DFT results

formula; space group; case; method; remark; result; measured
tetragonal Cd2GeO4 (cadmium orthogermanate); I4/mmm; -; DFT-PBEsol; -; median photon energy hν for optical transitions 7.267 eV; -
AlGaNb2O8; Cm; -; DFT (r2SCAN); -; volume 12 Å^3/atom; -
Ba2Na2Te2Se; C2/m; -; DFT (r2SCAN); -; calculated minimum direct band gap 2.523 eV; -
rhombohedral TiRhCoGe; R3m; +0.8% biaxial strain in the (0001) plane; PBEsol+DMFT; -; "maximum PM-phase persistent d-shell moment 0.995 μB; maximum instantaneous local moment of a d shell 1.568 μB"; -
monoclinic MnCrSi2; P21; -; PBEsol+DMFT; -; "maximum PM-phase persistent d-shell moment 0.840 μB; maximum instantaneous local moment of a d shell 2.067 μB; QP mass enhancement 1.877"; -
Pb7STe6; C2/m; -; SevenNet-0 (machine-learned potential); -; K0 38 GPa; -
monoclinic VNi2Pb; P21/m; on the lattice of VNi2Ge; BEEF-vdW; -; calculated energy gap 0.0 eV; -
trigonal TiPt2S2Se4; P-3m1; +2% biaxial strain in the (0001) plane; rev-vdW-DF2; -; "average DOS within approximately ±0.2 eV of the Fermi level 0.435 states/eV per atom; energy relative to the unstrained structure 7.497 meV/atom; mean biaxial stress (tension positive) 2.931 GPa"; -
tetragonal VCrFe4Pt18; I4/mmm; -; DFT-PBEsol; not the ground state; volume 14 Å^3/atom; -
In2CN2O2; P-3m1; -; DFT (r2SCAN); -; electron effective mass 0.41 m0; -
orthorhombic C8H10; Pbca; -3% biaxial strain in the (100) plane; r2SCAN+D3(BJ); doubtful: two programs disagree under rVV10; volume 9 Å^3/atom; unstrained C8H10 (Pbca): volume = 9.77 Å³/atom (150 K, diffraction)
Rh; Fm-3m; -; DFT (r2SCAN); -; "cell parameter a 3.805 Å; ρ_calc 12.41 g/cc; average nearest-neighbor distance 2.690 Å; closest interatomic contact involving rhodium 2.690 Å"; a = 3.79 Å (fcc), density = 12.41 g/cm³ (at STP)
trigonal U2N2Te; P-3m1; -; AM05; -; volume 18 Å^3/atom; U2N2Te (I4/mmm): volume = 19.80 Å³/atom (diffraction)
trigonal Ba2EuSb2; P-3m1; -; ωB97X; -; largest on-site spin moment 6.761 μB; -
MoFe2Pt3; P4/mmm; -; MACE-MPA-0 (machine-learned potential); -; formation enthalpy -0.3 eV per atom; -
monoclinic InSe (indium monoselenide); C2/m; +1% uniaxial strain along [100]; DFT (LDA); -; calculated minimum direct band gap 1.120 eV; unstrained InSe (rhombohedral, R3m): smallest direct gap = 1.35 eV